Computed values

Within HSE06 hybrid DFT, CdAs2 [I4122] (-0.8% biaxial strain in the (100) plane) is found to have a computed minimum vertical band gap of 1.552 eV, a strain energy per atom of 0.749 meV/atom and a direction-averaged in-plane stress σip (positive for tension) of -0.491 GPa.
In the lab, unstrained AgAlSe2 (I-42d) shows a band gap of 2.55 eV. Within HSE06 hybrid DFT, AgAlSe2 [Pna21] (on the lattice of AgAlS2) (remark: doubtful: a control may not isolate what it is meant to, or may not be quite as described) is found to have a computed minimum vertical band gap of 2.978 eV and an orientationally averaged effective hole mass (harmonic average) of 0.868 m0.